{"compound": "AgAuCu2Co2Sn2", "space_group": "Pmmm", "system": "(1,1) superlattice", "method": "r2SCAN", "calculated E_gap [eV]": 0.00}
{"compound": "ordered NbMo2.5W2.5", "space_group": "P2/c", "system": "(2,2) superlattice", "method": "PBEsol", "DOS near E_F (about ±0.4 eV) [states/eV per atom]": 0.494, "modulus of rigidity (Hill average) [GPa]": 129.6, "E_VRH [GPa]": 337.1, "ν (Hill average)": 0.300, "speed of sound (longitudinal, polycrystalline) [km/s]": 5.718, "transverse elastic wave velocity in the polycrystal [km/s]": 3.054}
{"compound": "ordered GaAs0.5P0.5", "space_group": "Pca2_1", "system": "(2,2) superlattice", "method": "HSE06", "calculated E_gap [eV]": 1.74, "experimental value": "GaAs0.5P0.5 (alloy, F-43m): band gap 2.0 eV (300 K)"}
{"compound": "Pd2NiPtSi2", "space_group": "Pmm2", "system": "(3,3) superlattice", "method": "r²SCAN+rVV10", "volume per atom [Å^3/atom]": 13.7}
{"compound": "Ti3Ge", "space_group": "Pm-3n", "method": "r2SCAN", "DOS near E_F (about ±0.4 eV) [states/eV per atom]": 1.336}
{"compound": "scandium niobate", "space_group": "P2_12_12", "method": "r2SCAN", "m_e* [m_0]": 2.01}
{"compound": "BaSr2TeS2", "space_group": "Cc", "method": "PBEsol", "remark": "doubtful", "m_e* [m_0]": 0.40}
{"compound": "LiCuAl2Se2S2", "space_group": "C2", "system": "(1,1) superlattice", "method": "HSE06", "calculated E_gap [eV]": 3.36}